Computed values

We ran PET-OMat-S (machine-learned potential) on Mo2IrCu (space group Pmm2, no. 25) and found that its E_form is -0.05 eV atom⁻¹.

When Ca3GeN (space group Pm-3m, no. 221) is calculated with PET-OMat-S (machine-learned potential), the E_form is -0.76 eV atom⁻¹.

When Mo3Ga (Pm-3n) is measured, the formation enthalpy is -66.4 kJ/mol (powder, high-temperature direct synthesis calorimetry). We ran r²SCAN on A15 Mo3Ga and found that its E_form is -0.19 eV atom⁻¹.

We ran r²SCAN on Ta2RhAl5 (space group P4/mmm, no. 123) and found that its E_form is -0.30 eV atom⁻¹.